{"compound": "alpha-MnTe", "space_group": "P6_3/mmc, no. 194", "method": "r2SCAN meta-GGA", "average volume per atom [A^3/atom]": 24.5, "experiment": "volume = 25.08 Å³/atom (diffraction)"}
{"compound": "defect chalcopyrite CdGa2Te4", "method": "HSE06 hybrid DFT", "average volume per atom [A^3/atom]": 32.9, "experiment": "volume = 31.32 Å³/atom (diffraction)"}
{"compound": "ZnGeF6", "space_group": "R-3, no. 148", "method": "r2SCAN meta-GGA", "average volume per atom [A^3/atom]": 11.8}
{"compound": "Ta2CrB2", "space_group": "P4/mbm, no. 127", "method": "r2SCAN meta-GGA", "average volume per atom [A^3/atom]": 11.3}
{"compound": "L21 Cu2TiAl", "method": "revTPSS", "average volume per atom [A^3/atom]": 13.2, "experiment": "volume = 13.66 Å³/atom (diffraction)"}
{"compound": "In2W3O12", "space_group": "Pbcn, no. 60", "method": "r2SCAN meta-GGA", "average volume per atom [A^3/atom]": 18.7, "experiment": "volume = 18.38 Å³/atom (diffraction)"}
{"compound": "YRuCu", "space_group": "Pnma, no. 62", "method": "r2SCAN meta-GGA", "average volume per atom [A^3/atom]": 17.9}
{"compound": "ErHPo", "space_group": "P-6m2, no. 187", "method": "r2SCAN meta-GGA", "average volume per atom [A^3/atom]": 20.1}